DFT results

| Crystal | Space group | Theory | Calculated band-gap energy [eV] | expt. |
|---|---|---|---|---|
| V$_2$O(PO$_4$)$_2$ | Pnma | HSE06 hybrid DFT | 2.58 | - |
| SeS$_2$ | C2 | GW (G0W0 from r2SCAN) | 2.66 | - |
| BaPd(SeO$_3$)$_2$ | C2/c | GW (G0W0 from r2SCAN) | 3.93 | band gap = 2.15 eV (powder, diffuse reflectance absorption edge) |
| Rb$_6$ScS$_4$ | P6$_3$mc | HSE06 hybrid DFT | 0.00 | - |
| Ca2RhSbO6 | P21/c | HSE06 hybrid DFT | 2.54 | - |
| KRhPaS$_3$ | Cmcm | HSE06 hybrid DFT | 0.00 | - |
| FeNb4S8 | P63/mmc | HSE06 hybrid DFT | 0.00 | - |
| C19H10ClNO4 | Cc | HSE06 hybrid DFT | 1.98 | - |
| α-CuMoO4 | P-1 | HSE06 hybrid DFT | 3.78 | - |
| 9R polytype of BaIrO$_3$ | R$\bar{3}$m | r2SCAN meta-GGA | 0.00 | BaIrO3 (9R, C2/m): optical gap = 0.15 eV (single crystal, approximate, gap opening below the 180 K magnetic transition) |
| La$_6$Au$_3$N | P2$_1$/c | r2SCAN meta-GGA | 0.00 | - |
| SrIr$_2$Sb$_2$ | P2$_1$/m | HSE06 hybrid DFT | 0.00 | - |